First-principles data

* PrNi4Ga (Cmmm): r2SCAN formation energy -0.40 eV per atom
* Ta6C2N (P312): r2SCAN formation energy -0.78 eV per atom
* tungstia (P31m): r2SCAN formation energy -2.30 eV per atom; vs expt.: WO3 (P21/c): formation enthalpy -842.9 kJ/mol
* TaW4 (C2/m): r2SCAN formation energy -0.07 eV per atom